Simulation summary

Q: What does HISS give for Nb₃Fe₈Zn (P3m1) (remark: not the ground state)?
A: The net magnetic moment μ is 1.52 μ_B/atom.

Q: What does r²SCAN+D3(BJ) give for C₁₆H₁₆N₂S₄ (P1̄) (remark: doubtful)?
A: The conduction-band effective mass is 3.94 mₑ.

Task: estimate the r2SCAN result for Ir₃Co₄ (Imm2) (remark: not the ground state).
Answer: V/N 12.5 Å³/atom

As measured, PbO2 (Pbcn) at ambient pressure has a volume of 13.49 Å³/atom (diffraction).
Task: estimate the r2SCAN result for scrutinyite (lead(IV) oxide) (at 6 gigapascals).
Answer: V/N 13.1 Å³/atom